B1 Lu5 Si3 in P63/mcm
functional: DFT-r2SCAN
formation energy: -0.62 eV/atom

Mn3 Os1 Sc2 in P63/mmc
functional: DFT-r2SCAN
net magnetic moment: 0.00 μB/atom

Mn1 O4 Pt1 in Fdd2
functional: DFT-r2SCAN
density: 8.73 g/cm³
energy above competing phases: 15 meV/atom
cohesive energy: 4.68 eV/atom

C5H5NBrCl in P21/m
functional: r²SCAN+D4
volume: 12.6 Å³/atom
experiment: volume 13.26 Å³/atom (295 K, diffraction)

Ag1 Cr1 F3 in C2/c, element: Cr
functional: PBEsol+U+V (U and V by linear response)
largest moment of an atom by PBEsol+U+V: 3.11 μB

SrFeO(BO3) in P-6
functional: DFT-r2SCAN
formation energy: -2.53 eV/atom

iron(II) oxide in P21/m, start: HSE06
functional: DFT (HSE06)
band gap of the HSE06 run from which G0W0 starts: 1.48 eV

YCrO4 in I41/amd
functional: DFT-PBEsol
largest atomic moment: 0.72 μB
magnetisation: 0.15 T
size of the spin polarisation at Fermi level: 100 %
lead of parallel spins over the best other order: 12 meV per magnetic atom

magnesium hydroxide in Fdd2
functional: DFT-HSE06
computed least direct gap: 6.93 eV

Ag3 F13 in P-1
functional: DFT-PBE
net magnetic moment: 0.00 μB/atom

B2 Ir9 W9 in Pmm2
functional: DFT-PBE
density: 19.75 g/cm³
cohesive energy: 7.99 eV/atom
states at Fermi level: 0.48 per eV per atom

Co1 Sb1 Th1 in F-43m
functional: DFT-PBE
density: 9.88 g/cm³
energy above competing phases: -51 meV/atom
cohesive energy: 5.36 eV/atom